At the PBEsol+DMFT level, rhombohedral PdPbBr<sub>6</sub> (space group R-3m) shows a maximum PM-phase persistent d-shell moment of 0.019 Bohr magnetons and a largest unscreened (instantaneous) d-shell local moment of 0.978 Bohr magnetons.

According to r2SCAN, MnP-type PdGe (P = 7.5 GPa) has a cell volume per atom of 15 Å³ per atom. Measurements on PdGe (Pnma) at ambient pressure find a volume of 15.75 Å³/atom (diffraction).

At the r2SCAN+D3(BJ) level, trigonal TiSn<sub>2</sub>NbS<sub>8</sub> (space group P3m1) shows an elastic modulus C<sub>33</sub> of 37.03 GPa, an elastic modulus C<sub>44</sub> of 10.81 GPa and a Poisson's ratio (Voigt–Reuss–Hill average) of 0.231.

At the PBEsol level, trigonal ordered Sn<sub>1.25</sub>Si<sub>0.75</sub>Pb (space group P3m1) (P = 1 GPa) shows a calculated E<sub>gap</sub> of 0.0 eV.

According to vdW-DF, triclinic CuAs<sub>2</sub>O<sub>6</sub> (space group P-1) (uniaxial [010] strain of -2.4%) has a net magnetic moment μ of 0.1 μ_B/atom.

At the PET-OMat-S (machine-learned potential) level, tetragonal ordered HgSe<sub>0.2</sub>Te<sub>0.8</sub> (space group I-4m2) (+3.6% shear, axes [001] and [110]) shows an energy difference ΔE with respect to the unstrained lattice of 3.002 meV per atom and a shear stress component of 0.737 GPa.

According to MACE-MPA-0 (machine-learned potential), trigonal BaSbAsO<sub>6</sub> (space group P312) has a min. optical phonon freq. at Γ (imag. as negative) of 88.46 1/cm.

According to r2SCAN, monoclinic Hf<sub>2</sub>Nb<sub>2</sub>B<sub>3</sub> (space group C2/m) ((001)-plane biaxial strain: +2%) has a density of states within about 0.2 eV of the Fermi energy of 0.402 states/eV per atom and an average in-plane stress (σ<sub>xx</sub> + σ<sub>yy</sub>)/2 (tensile > 0) of 6.126 GPa.

At the DD-r2SCANH level, orthorhombic BaGa<sub>4</sub>O<sub>7</sub> (space group Pmn2<sub>1</sub>) ((001)-plane biaxial strain: -0.5%) shows a calculated direct gap E<sub>g</sub>,dir of 6.114 eV.

At the evGW0@r2SCAN level, SeO3 (space group P-421c) (at 4 GPa) shows a calculated E<sub>gap</sub> of 5.5 eV.

At the MACE-MPA-0 (machine-learned potential) level, monoclinic Ba<sub>4</sub>RhP (space group C2/m) (remark: without LO-TO splitting) shows a maximum zone-center phonon frequency (no LO-TO splitting) of 204 1/cm.

According to HSE06, CaMgTi4O10 (space group Amm2) (-0.5% uniaxial strain along [001]) has a calculated E<sub>gap</sub> of 4.7 eV.